Simulation summary

Crystal & Space group & Case & Theory & Volume [Å³ per atom] & experiment \\
\hline
phase III potassium nitrate & - & under biaxial strain of +1% in the (10$\bar{1}$0) plane & CHGNet 0.3.0 (machine-learned potential) & 16.8 & unstrained KNO3 (R3m): volume 15.53 Å³/atom (298 K, diffraction) \\
In5N2PAs2 & Cm & - & HSE03 & 21.9 & - \\
Hf5Si & R32 & - & HSE06 & 20.9 & - \\
Cs$_{2}$Au$_{6}$Se$_{3}$S & Cm, no. 8 & - & r²SCAN & 31.2 & - \\